Simulation summary

Within GGA-PBE, ZrSnSe4 in P-4m2 is found to have a density of states within about 0.2 eV of the Fermi energy of 0.214 states/eV per atom.
TiAlB4 in Pmmm was studied in GGA-PBE, where its density of states within about 0.2 eV of the Fermi energy equals 0.155 states/eV per atom.
Within PBE+D3(BJ), WPtS4 in P2/m is found to have a density of states within about 0.2 eV of the Fermi energy of 0.466 states/eV per atom.
Within GGA-PBEsol, CoPd in R-3m (under an applied pressure of 3 GPa) is found to have a density of states within about 0.2 eV of the Fermi energy of 1.075 states/eV per atom, a mean magnitude of the group velocity on the Fermi surface of 3.600 10⁵ m/s, a spin polarisation in the vicinity of the Fermi level of -73.60 % and a largest atomic spin magnetic moment of 1.871 Bohr magnetons. Experimentally, CoPd (phase not stated) at ambient pressure has an ordered moment of 2 μB (for Co, neutron diffraction).
NbW2CN2 in P-6m2 (-2.4% biaxial (0001) strain at constant perpendicular cell length) was studied in SCAN, where its density of states within about 0.2 eV of the Fermi energy equals 0.264 states/eV per atom.
Within DFT-LDA, KNaTa2S6 in P4/mmm (under an applied pressure of 4 GPa) (remark: doubtful) is found to have a density of states within about 0.2 eV of the Fermi energy of 0.302 states/eV per atom.
C15 ScAl2 in Fd-3m (under an applied pressure of 3 GPa) was studied in GGA-PBE, where its density of states within about 0.2 eV of the Fermi energy equals 0.598 states/eV per atom.
Within revPBE+D3(BJ), Ba2SbI in P4/mmm (+2.4% biaxial (001) strain at constant perpendicular cell length) (remark: doubtful) is found to have a density of states within about 0.2 eV of the Fermi energy of 0.068 states/eV per atom.
Within AM05, HfTi3 in P4/mmm (+4.5% shear strain between [110] and [001]) is found to have a density of states within about 0.2 eV of the Fermi energy of 1.684 states/eV per atom, an E(ε) − E(0) of 6.856 meV per atom and a τ of 2.688 GPa.
Within GGA-PBE, CaCu5-type LaCo5 in P6/mmm (+1.6% biaxial strain in the (11-20) plane) is found to have a density of states within about 0.2 eV of the Fermi energy of 1.490 states/eV per atom, a spin polarisation in the vicinity of the Fermi level of -79.10 % and a largest atomic spin magnetic moment of 1.474 Bohr magnetons. In the lab, unstrained LaCo5 (P6/mmm) shows an ordered moment of 1.76 μB (for Co, 293 K, time-of-flight neutron powder diffraction).
Within optB88-vdW, InAl5 in C2/m (remark: doubtful) is found to have a density of states within about 0.2 eV of the Fermi energy of 0.381 states/eV per atom.
Within revPBE, delta′-NbN in P63/mmc (-2% biaxial strain in the (10-10) plane) is found to have a density of states within about 0.2 eV of the Fermi energy of 0.198 states/eV per atom and a mean magnitude of the group velocity on the Fermi surface of 5.110 10⁵ m/s.
Within GGA-PBE, Bi2RuFeO6 in R3 is found to have a density of states within about 0.2 eV of the Fermi energy of 0.651 states/eV per atom, a spin polarisation in the vicinity of the Fermi level of 1.71 % and a largest atomic spin magnetic moment of 3.480 Bohr magnetons.
Within GGA-PBE, Hf3Zr3C2N2 in Pm (+1.6% biaxial strain in the (010) plane) is found to have a density of states within about 0.2 eV of the Fermi energy of 0.588 states/eV per atom.
1T-niobium ditelluride in P-3m1 was studied in DFT-LDA, where its density of states within about 0.2 eV of the Fermi energy equals 0.673 states/eV per atom and its mean magnitude of the group velocity on the Fermi surface equals 4.484 10⁵ m/s.
LuAuSSe in I41md was studied in r²SCAN, where its density of states within about 0.2 eV of the Fermi energy equals 0.194 states/eV per atom.
Within r²SCAN, PbIrPAs in P3m1 (-1% equibiaxial strain in (0001)) is found to have a density of states within about 0.2 eV of the Fermi energy of 0.393 states/eV per atom, a mean magnitude of the group velocity on the Fermi surface of 6.940 10⁵ m/s, an E(ε) − E(0) of 2.872 meV per atom and an average in-plane normal stress (+ tensile, − compressive) of -1.746 GPa.
Within DFT-LDA, WMoP2I2 in P-6m2 (under an applied pressure of 4 GPa) is found to have a density of states within about 0.2 eV of the Fermi energy of 0.498 states/eV per atom.
Within GGA-PBEsol, MnRhNiSn in F-43m (under an applied pressure of 5 GPa) is found to have a density of states within about 0.2 eV of the Fermi energy of 0.723 states/eV per atom, a mean magnitude of the group velocity on the Fermi surface of 4.081 10⁵ m/s, a spin polarisation in the vicinity of the Fermi level of -31.50 % and a largest atomic spin magnetic moment of 3.540 Bohr magnetons.
CuInTe2 (copper indium telluride) in P4/mmm was studied in DFT-LDA, where its density of states within about 0.2 eV of the Fermi energy equals 0.516 states/eV per atom and its mean magnitude of the group velocity on the Fermi surface equals 6.900 10⁵ m/s.
Within DFT-LDA, TiSi in Cmmm (+3.38% shear strain between [010] and [001]) is found to have a density of states within about 0.2 eV of the Fermi energy of 0.524 states/eV per atom, a mean magnitude of the group velocity on the Fermi surface of 4.508 10⁵ m/s, an E(ε) − E(0) of 0.148 meV per atom and a τ of 0.268 GPa.
Within GGA-PBE, Co2HfV2 in I4/mmm is found to have a density of states within about 0.2 eV of the Fermi energy of 0.844 states/eV per atom.
Within SCAN, Ta2Si3C2Ge3 in R3m is found to have a density of states within about 0.2 eV of the Fermi energy of 0.485 states/eV per atom.
Within GGA-PBE, Ag5NBr2 in R-3m is found to have a density of states within about 0.2 eV of the Fermi energy of 0.222 states/eV per atom.
Within GGA-PBEsol, CdZn2Sn in F-43m (remark: doubtful: the k-mesh, or the interpolation on it, may be too coarse) is found to have a density of states within about 0.2 eV of the Fermi energy of 0.338 states/eV per atom.
CrNbS4 in P-6m2 (+2.4% equibiaxial strain in (0001)) was studied in r2SCAN+rVV10 (remark: doubtful), where its density of states within about 0.2 eV of the Fermi energy equals 0.558 states/eV per atom, its E(ε) − E(0) equals 15.75 meV per atom and its average in-plane normal stress (+ tensile, − compressive) equals 5.527 GPa.
Ru3Pt in Pmm2 (-0.8% [010] uniaxial strain) was studied in GGA-PBE, where its density of states within about 0.2 eV of the Fermi energy equals 1.065 states/eV per atom and its mean magnitude of the group velocity on the Fermi surface equals 3.859 10⁵ m/s.
B2 AgSc in Pm-3m was studied in GGA-PBEsol, where its density of states within about 0.2 eV of the Fermi energy equals 0.843 states/eV per atom, its mean magnitude of the group velocity on the Fermi surface equals 4.371 10⁵ m/s, its Voigt–Reuss–Hill shear modulus equals 36.26 GPa, its Young's modulus (Voigt–Reuss–Hill average) equals 96.08 GPa, its single-crystal elastic constant C11 equals 122.5 GPa and its single-crystal elastic constant C12 equals 75.93 GPa.
Within DFT-LDA, W3Mn3Pt2 in P-6m2 (+3% biaxial (11-20) strain at constant perpendicular cell length) is found to have a density of states within about 0.2 eV of the Fermi energy of 0.982 states/eV per atom.
Within optB88-vdW, rutile-type iridium oxide is found to have a density of states within about 0.2 eV of the Fermi energy of 0.500 states/eV per atom, a Voigt–Reuss–Hill shear modulus of 84.83 GPa, a Young's modulus (Voigt–Reuss–Hill average) of 230.8 GPa, a single-crystal elastic constant C11 of 299.1 GPa, a single-crystal elastic constant C12 of 271.6 GPa and a single-crystal elastic constant C13 of 195.9 GPa.
Within r²SCAN, La2RuAlO6 in Fm-3m is found to have a density of states within about 0.2 eV of the Fermi energy of 0.310 states/eV per atom, a spin polarisation in the vicinity of the Fermi level of -98.63 % and a largest atomic spin magnetic moment of 0.576 Bohr magnetons.
SnGe in Fmmm (+0.75% shear strain between [010] and [100]) was studied in RPBE, where its density of states within about 0.2 eV of the Fermi energy equals 0.399 states/eV per atom.